rock-salt NaCl was studied in hybrid DFT (HSE06), where its long-wavelength transverse optical (TO) phonon frequency equals 157 cm⁻¹. In the lab, it shows a zone-centre TO phonon of 164 cm⁻¹ (approximate, single infrared absorption band).
Na2Ti6O13 (space group C2/m) was studied in rVV10, where its ΔH_f equals -3.1 eV per atom. Measurements on it find a formation enthalpy of -6320 kJ/mol (powder, 298.15 K, hydrofluoric acid solution calorimetry).
Within rev-vdW-DF2, Pd (space group Fm-3m) is found to have a Pd spin moment of 0.14 Bohr magnetons.
K2CuIn3Se6 (space group C2/c) was studied in AM05, where its ΔH_f equals -0.7 eV per atom.
CaRbF3 (space group Pm-3m, cubic) was studied in revPBE, where its ΔH_f equals -3.3 eV per atom.
Within BLYP, cubic V2FeO4 is found to have a shear modulus (isotropic average) of 43.5 GPa, an orientation-averaged Young's modulus of 120 GPa, an aggregate Poisson's ratio of 0.382, an elastic tensor component C11 of 212 GPa, an elastic tensor component C12 of 150 GPa and an elastic tensor component C13 of 150 GPa.
Within DFT (r2SCAN), CsCl-type TlBr is found to have an energy required to separate the solid into free neutral atoms of 2.67 eV per atom. In the lab, it shows a cohesive energy of 2.4 eV per atom.
Cu3MgO6H6Cl2 (space group P-3m1, trigonal) was studied in DFT (r2SCAN), where its Cu spin moment equals 0.69 Bohr magnetons.
Within DFT-PBE, rock-salt NaF is found to have a cell volume per atom of 13 Å³/atom. In the lab, NaF (Fm-3m) shows a volume of 12.44 Å³/atom (303 K, diffraction).
Within AM05, NaGe3P3 (space group Pmc21) is found to have a cell volume per atom of 23 Å³/atom. In the lab, it shows a volume of 22.51 Å³/atom (93 K, diffraction).
Within vdW-DF3-opt2, zinc-blende CuI is found to have a sound velocity, longitudinal of 3.29 km/s, a transverse acoustic velocity of 1.57 km/s and a Debye temperature (Θ_D) of 172 K. In the lab, CuI (F-43m) shows a longitudinal speed of sound of 2.797 km/s (zincblende, single crystal, 300 K, Hill average of single-crystal constants, ultrasonic pulse) and a Debye temperature of 181 K (zincblende).
face-centered cubic Al was studied in r2SCAN+D3, where its a equals 3.967 Å. Measurements on it find a = 4.049 Å (fcc, powder XRD).
B2 RhGd was studied in r2SCAN+D3, where its sound velocity, longitudinal equals 3.84 km/s, its transverse acoustic velocity equals 1.76 km/s and its Debye temperature (Θ_D) equals 217 K. As measured, it has a Debye temperature of 198 K (CsCl type, polycrystal, calorimetric, heat pulse calorimetry).
Within vdW-DF2, AuHf (space group P4/nmm, tetragonal) is found to have a cell volume per atom of 21 Å³/atom.
Within RPBE, Y3Fe5O12 (space group Ia-3d) (remark: of the electrons alone, at long wavelengths) is found to have a real part of the refractive index of 2.91 and an optical birefringence of 0.000. Experimentally, it has a refractive index of 2.22 (single crystal, at 1153 nm).
Within DFT-PBEsol, sigma-AlTa2 is found to have a cell volume per atom of 17 Å³/atom.
cubic Gd2O3 was studied in AM05, where its total magnetic moment per atom equals 0.0 Bohr magnetons per atom.
Within DFT (LDA), pyrite-type NiSe2 (space group Pa-3) is found to have a Ni spin moment of 0.00 Bohr magnetons.
Within AM05, Fe2VSn (space group Fm-3m) is found to have a cell volume per atom of 13 Å³/atom. Measurements on it find a volume of 13.23 Å³/atom (diffraction).
Within r2SCAN+D4, Zn2EuP2 (space group P-3m1, trigonal) is found to have a sound velocity, longitudinal of 4.83 km/s, a transverse acoustic velocity of 2.85 km/s and a Debye temperature (Θ_D) of 348 K.
In2Ba2Se5 (space group Pbca, orthorhombic) was studied in PBE+D3, where its a equals 12.236 Å, its cell length b equals 13.621 Å and its lattice parameter c equals 13.133 Å. As measured, In2Ba2Se5 (Pbca) has a = 12.225, b = 13.657, c = 13.182 Å (diffraction, on the paper's own axes).
ZnBaOS (space group Cmcm, orthorhombic) was studied in HSE06+D3, where its computed smallest direct gap equals 3.77 eV.
NiLuSi3 (space group Cmmm, orthorhombic) was studied in DFT (r2SCAN), where its ΔH_f equals -0.7 eV per atom.
cubic Laves phase Al2Lu was studied in r2SCAN0, where its ΔH_f equals -0.6 eV per atom.
phenacite-type MoLi2O4 was studied in hybrid DFT (HSE06), where its a equals 14.364 Å and its lattice parameter c equals 9.572 Å. In the lab, MoLi2O4 (R-3) shows a = 14.33, c = 9.584 Å.
hexagonal Pd2Ge (space group P-62m) was studied in r2SCANh, where its ΔH_f equals -0.6 eV per atom.
Within optB88-vdW, CdDyCsSe3 (space group Cmcm, orthorhombic) is found to have a ΔH_f of -1.4 eV per atom.
1T-PtS2 was studied in r2SCAN-L, where its cell volume per atom equals 20 Å³/atom. In the lab, it shows a volume of 18.26 Å³/atom (diffraction).
cubic perovskite CsCaCl3 (space group Pm-3m) (on the r2SCAN+rVV10 structure) was studied in QSGW with the vertex, where its computed energy band gap equals 8.9 eV.
diamond cubic Si (space group Fd-3m, cubic) was studied in HSEsol, where its B_0 equals 101 GPa. In experiments on it, the bulk modulus is 100 GPa (cubic).
zinc-blende GaAs (space group F-43m) was studied in r2SCANh, where its low-frequency dielectric constant equals 13. In the lab, it shows a static permittivity of 13.1 (cubic).
PbRh (space group P6/mmm, hexagonal) was studied in DFT-PBEsol, where its cell volume per atom equals 21 Å³/atom. In the lab, it shows a volume of 20.61 Å³/atom (diffraction).